Zr3O in P-31c (on the lattice of Ti3O) was studied in r2SCAN meta-GGA, where its DOS near EF (about ±0.4 eV) equals 0.413 states/eV per atom. Mg₄Pd₃Cu in Fmmm was studied in r2SCAN+D3(BJ)+SOC, where its DOS near EF (about ±0.4 eV) equals 0.336 states/eV per atom. Within vdW-DF-cx, ordered Hf₀.₅Zr₀.₅SeTe in P3̄m1 (-0.5% equibiaxial strain in (0001)) is found to have a DOS near EF (about ±0.4 eV) of 0.244 states/eV per atom. Within HSE12s, ZrIrSi in Pnma (fixed NbIrSi cell) is found to have a DOS near EF (about ±0.4 eV) of 0.415 states/eV per atom. Nb₃WFe₂ in P4/mmm (FM ordering) was studied in SCAN, where its DOS near EF (about ±0.4 eV) equals 0.757 states/eV per atom, its spin polarization near the Fermi level equals 19.11 % and its highest spin magnetic moment among all atomic sites equals 1.989 μ_B. Within r2SCAN meta-GGA, TiNbRh6Ga4 in Cmmm is found to have a DOS near EF (about ±0.4 eV) of 0.444 states/eV per atom. SrRh₆Sn₃P in P6̄m2 was studied in DFT (PBEsol), where its DOS near EF (about ±0.4 eV) equals 0.444 states/eV per atom. Within WC, Nb₃Si₅C₈ in P3m1 (ε_[11̄00] = -1.2%, uniaxial) is found to have a DOS near EF (about ±0.4 eV) of 0.355 states/eV per atom. Within r2SCAN+SOC, ordered Cd₀.₅Hg₀.₅Se in Fd3̄m is found to have a DOS near EF (about ±0.4 eV) of 0.378 states/eV per atom. SrLi₆Zn₄ in P6̄m2 was studied in DFT-LDA, where its DOS near EF (about ±0.4 eV) equals 0.501 states/eV per atom. ZrMoSi₂C₄ in P3m1 (ordering with P3m1 symmetry, 20% of pairs unlike) was studied in DFT (PBEsol) (remark: doubtful: the average over energy may be far from the value at the Fermi level itself, and can even change the other way), where its DOS near EF (about ±0.4 eV) equals 0.351 states/eV per atom. Ir₅Ru₇ in P3m1 was studied in DFT (PBEsol), where its DOS near EF (about ±0.4 eV) equals 0.856 states/eV per atom. La₄IrO₇ in C2/m was studied in r2SCAN meta-GGA, where its DOS near EF (about ±0.4 eV) equals 0.212 states/eV per atom. Within HSE06 hybrid DFT, Ta₃AgAu in Cm is found to have a DOS near EF (about ±0.4 eV) of 0.462 states/eV per atom. AuCu₅Sn₆ in C2/m ([001], [010] shear strain component = +2.25%) was studied in DFT (PBEsol), where its DOS near EF (about ±0.4 eV) equals 0.356 states/eV per atom and its shearing stress equals 0.486 GPa. Within rev-vdW-DF2, Mo3TaSe8 in P-3m1 is found to have a DOS near EF (about ±0.4 eV) of 0.489 states/eV per atom. Experimentally, unstrained Y2Ru2O7 (cubic pyrochlore, Fd-3m) has an ordered moment of 1.36 μB (for Ru, neutron powder diffraction). pyrochlore Y₂Ru₂O₇ (ε_[001] = -0.5%, uniaxial) was studied in DFT (PBEsol), where its DOS near EF (about ±0.4 eV) equals 0.697 states/eV per atom, its spin polarization near the Fermi level equals -13.60 % and its highest spin magnetic moment among all atomic sites equals 0.216 μ_B. Zr₇W₆O₃₀ in P3 was studied in r2SCAN meta-GGA, where its DOS near EF (about ±0.4 eV) equals 0.191 states/eV per atom. Within DFT (PBEsol), CuV₃O₈ in C2/m (under biaxial strain of +1% in the (010) plane, other dimensions fixed) is found to have a DOS near EF (about ±0.4 eV) of 0.352 states/eV per atom and a highest spin magnetic moment among all atomic sites of 0.160 μ_B. Within DFT (PBEsol), Nb₇Ni in R3̄m (ε_[112̄0] = -0.5%, uniaxial) is found to have a DOS near EF (about ±0.4 eV) of 0.975 states/eV per atom, a strain-induced change in total energy of 0.147 meV per atom and a uniaxial stress (tension positive) of -0.718 GPa. CoAl6Ge2 in P-62c was studied in LAK, where its DOS near EF (about ±0.4 eV) equals 0.412 states/eV per atom. Within r2SCAN meta-GGA, TaW3Se8 in P-6m2 is found to have a DOS near EF (about ±0.4 eV) of 0.207 states/eV per atom. Within DFT (PBEsol), Zr₃CoSi₃ in C2/m is found to have a DOS near EF (about ±0.4 eV) of 0.547 states/eV per atom. La8Cu2Ag in C2/m (-0.8% biaxial strain in the (010) plane) was studied in MS-B86bl, where its DOS near EF (about ±0.4 eV) equals 1.056 states/eV per atom. Nb₂MoReSe₈ in P3m1 (under biaxial strain of -3% in the (0001) plane, other dimensions fixed) was studied in GFN1-xTB (tight binding) (remark: doubtful: it relaxed to a cell whose proportions differ from the given one's by over 8%), where its DOS near EF (about ±0.4 eV) equals 0.757 states/eV per atom, its strain-induced change in total energy equals 12.40 meV per atom and its half-trace of the in-plane stress tensor (compression negative) equals -3.783 GPa. V4Mn5O12 in C2/c was studied in r2SCAN meta-GGA, where its DOS near EF (about ±0.4 eV) equals 0.360 states/eV per atom, its spin polarization near the Fermi level equals 99.82 % and its highest spin magnetic moment among all atomic sites equals 4.143 μ_B. Within DFT (PBEsol), Ru₆Co₆CuNi₃ in Fmm2 is found to have a DOS near EF (about ±0.4 eV) of 1.288 states/eV per atom, a spin polarization near the Fermi level of -12.30 % and a highest spin magnetic moment among all atomic sites of 1.432 μ_B. Within r2SCAN meta-GGA, Co₂B in I4/mcm is found to have a DOS near EF (about ±0.4 eV) of 0.645 states/eV per atom, a spin polarization near the Fermi level of -61.00 %, a Hill-averaged shear modulus GH of 133.7 GPa, a polycrystalline Young's modulus (Hill) of 345.9 GPa, a C11 of 481.7 GPa and a C12 of 193.1 GPa. MgCu₅S₅Se in P3m1 (+1.5% equibiaxial strain in (0001)) was studied in r2SCAN meta-GGA, where its DOS near EF (about ±0.4 eV) equals 0.683 states/eV per atom, its strain-induced change in total energy equals 3.143 meV per atom and its half-trace of the in-plane stress tensor (compression negative) equals 1.856 GPa. Sr₃Cu₂Fe₂O₅S₂ in I4/mmm (-1% equibiaxial strain in (001)) was studied in DFT (PBEsol), where its DOS near EF (about ±0.4 eV) equals 0.334 states/eV per atom, its spin polarization near the Fermi level equals -30.32 %, its highest spin magnetic moment among all atomic sites equals 2.967 μ_B, its strain-induced change in total energy equals 1.723 meV per atom and its half-trace of the in-plane stress tensor (compression negative) equals -2.204 GPa. Within BEEF-vdW, Ti₃Au₃Zn₃Al₂Ga in P1̄ (ordering with P1̄ symmetry, 67% of pairs unlike) is found to have a DOS near EF (about ±0.4 eV) of 0.620 states/eV per atom. Within WC, CuAuLi₈ in I4₁/a is found to have a DOS near EF (about ±0.4 eV) of 0.369 states/eV per atom.